Computed values

orthorhombic GdFeO3 by vdW-DF3-opt2 -> ΔH_f -2.6 eV/atom; vs lab value: formation enthalpy -1360 kJ/mol (298.15 K, solid-state electrochemical cells and DSC)
Pd(IO3)2 (Pbca, No. 61) by revTPSS -> ΔH_f -0.2 eV/atom
V5Si3 (I4/mcm, No. 140) by revTPSS -> ΔH_f -0.7 eV/atom; vs lab value: formation enthalpy -400 kJ/mol (298 K)
Na3VB6O13 (P212121) by PBE (remark: it relaxed far from the starting structure) -> V/N 11 A^3/atom; vs lab value: volume 10.77 Å³/atom (273 K, diffraction)
rock-salt ZrC (Fm-3m, No. 225) by r2SCAN -> C33 473 GPa, C44 165 GPa, C66 165 GPa; vs lab value: C44 159.3 GPa (cubic, single crystal, 298 K)
CrB-type NiB by r2SCAN+D4 -> ΔH_f -0.3 eV/atom; vs lab value: formation enthalpy -46.4 kJ/mol (orthorhombic, 298 K)
tetragonal Zn3P2 by HSE06+D3 -> calculated minimum direct band gap 1.18 eV; vs lab value: band gap 1.51 eV (300 K)
CrF2 (P21/c, No. 14) by r2SCAN -> cohesive energy 4.45 eV/atom; vs lab value: cohesive energy 4.75 eV per atom (heats of formation)
tenorite (CuO) by vdW-DF3-opt2 -> magnetization M 0.0 μ_B/atom
PbBi2S4 (Pnma) by rVV10 -> ΔH_f -0.5 eV/atom
cadmoindite (CdIn2S4), on the r2SCAN structure by B3LYP -> calculated band gap 2.4 eV; vs lab value: band gap 2.35 eV (single crystal, room-temperature optical absorption)
IrAs3 (Im-3) by revPBE+D3 -> modulus of elasticity in shear (isotropic) 90.9 GPa, orientation-averaged Young's modulus 226 GPa, Poisson's ratio of a randomly oriented polycrystal 0.243, C11 281 GPa, C12 79.7 GPa, C13 79.7 GPa
green phase BaSm2CuO5 by r2SCAN+D4 (remark: 4f moments left out) -> m_spin(Cu) 0.62 μ_B
CoCO3 (R-3c, No. 167) by r2SCAN+D3 (remark: D3 may have made this false) -> C33 167 GPa, C44 56.8 GPa, C66 75.4 GPa
langbeinite-type Tl2Cd2(SO4)3 by HSE06 -> calculated minimum direct band gap 6.07 eV
B1 AgBr by PBEsol -> lattice parameter a 5.675 angstrom; vs lab value: a = 5.77 Å (sodium chloride structure, 298 K)